First-principles data

GaInCo4O7 (space group P6_3/mmc) | r²SCAN | largest local magnetic moment (spin contribution) 2.620 μB
B2 ZnAu, at a pressure of 4 GPa | PET-OMat-S (machine-learned potential) (remark: without LO-TO splitting) | maximum zone-center phonon frequency (no LO-TO splitting) 144 1/cm
Al3AuLa (space group I4mm) | GGA-PBE | heat of formation -0.67 eV/atom
Pd5PtGe3 (space group Amm2), -1.5% biaxial strain in the (001) plane | GGA-PBEsol | longest Ge bond length in the first coordination shell 2.769 angstrom | strain along the (001) plane normal 2.155 %
cubic ZrO2 (space group Fm-3m), at 16 GPa | PET-OMAD-S (machine-learned potential) | V/N 10.2 Å³/atom [measured: ZrO2 (Fm-3m) at ambient pressure: volume 11.34 Å³/atom (diffraction)]
NaH4BO4 (space group P21/c), at 0.5 GPa | r2SCAN+rVV10 | computed band gap 5.67 eV
ZnIn2S4 (space group Fd-3m), +0.8% uniaxial strain along [111] | DFT-LDA | energy difference ΔE with respect to the unstrained lattice 0.428 meV/atom | uniaxial stress σ (positive in tension) 0.916 GPa
VLaBa2O6 (space group I4/m) | GGA-PBEsol (remark: doubtful) | conduction-band effective mass 0.96 m_0
NiTiSi2 (space group P4/mmm), -1.5% (110) biaxial strain | GGA-PBEsol | a-axis lattice constant 3.766 angstrom | length of lattice vector c 3.444 angstrom | D_calc 5.534 g/cm3 | average nearest-neighbor distance 2.552 angstrom | minimum first-shell coordination distance d_min of Si 2.552 angstrom | longest Si bond length in the first coordination shell 2.699 angstrom
ZrGe2SiSe8 (space group Imm2), at a pressure of 4 GPa | r²SCAN | electronic density of states near the Fermi level (within about 0.4 eV) 0.399 states/eV per atom
ordered Zr0.75Ti0.25C (space group Pm-3m) | GGA-PBEsol | electronic density of states near the Fermi level (within about 0.2 eV) 0.143 states/eV per atom
BAs (space group P63/mmc) | HSE | computed band gap 0.00 eV [measured: BAs (cubic (zinc blende), F-43m): band gap 1.82 eV (single crystal, 300 K, UV-visible absorption)]
Ge2SbGaTe5 (space group P3m1), +0.75% biaxial strain in the (0001) plane | DFT-LDA | electronic density of states near the Fermi level (within about 0.2 eV) 0.271 states/eV per atom
Ge5SiN8 (space group I-4), +1% biaxial strain in the (001) plane | LAK (remark: doubtful) | hole effective mass (harmonic mean over directions) 1.526 m_0
NbYO4 (space group Cmmm) | MACE-MPA-0 (machine-learned potential) | wavenumber of the lowest-lying optical phonon at the Brillouin zone centre (negative if imaginary) -211.2 1/cm
TiBr3, 2D sheet, in-plane εxx = εyy = -0.75% | MS2 | net magnetic moment μ 0.25 μ_B/atom